DFT results

At the GGA-PBEsol level, Tc (technetium) [Fm-3m] shows a cell volume per atom of 14.0 A^3/atom. Experiment gives Tc (P63/mmc) a volume of 14.30 Å³/atom (diffraction).

According to PET-OMat-S (machine-learned potential), NiRu3Si8 [Pm-3m] has a cell volume per atom of 14.8 A^3/atom.

At the PBE+D3(BJ) level, Li<sub>3</sub>As (trilithium arsenide) [P6/mmm] shows a cell volume per atom of 20.8 A^3/atom. As measured, Li3As (P63/mmc) has a volume of 16.27 Å³/atom (diffraction).

At the SevenNet-l3i5 (machine-learned potential) level, HfTaNbTiO<sub>8</sub> [Cmm2] shows a cell volume per atom of 12.1 A^3/atom.

According to r²SCAN, LaAu<sub>2</sub> [P6/mmm] has a cell volume per atom of 24.2 A^3/atom.

At the CHGNet 0.3.0 (machine-learned potential) level, NbCrP [Pnma] (remark: doubtful: it relaxed to a cell whose proportions differ from the given one's by over 8%) shows a cell volume per atom of 13.7 A^3/atom.

At the PBE+D3(BJ) level, WMoO<sub>4</sub> [Cm] shows a cell volume per atom of 11.5 A^3/atom.

At the GGA-PBEsol level, RuVO<sub>4</sub> [Cmmm] shows a cell volume per atom of 10.0 A^3/atom.

At the SevenNet-l3i5 (machine-learned potential) level, Cs3HF2 [Immm] shows a cell volume per atom of 30.4 A^3/atom.

At the PBE+D3(BJ) level, HfSTe [C2/m] shows a cell volume per atom of 25.7 A^3/atom.

According to GGA-PBE, LiCl [P63mc] has a cell volume per atom of 21.1 A^3/atom. As measured, LiCl (Fm-3m) has a volume of 17.00 Å³/atom (diffraction).

According to PET-OMat-S (machine-learned potential), Ge<sub>5</sub>C [Imm2] has a cell volume per atom of 19.3 A^3/atom.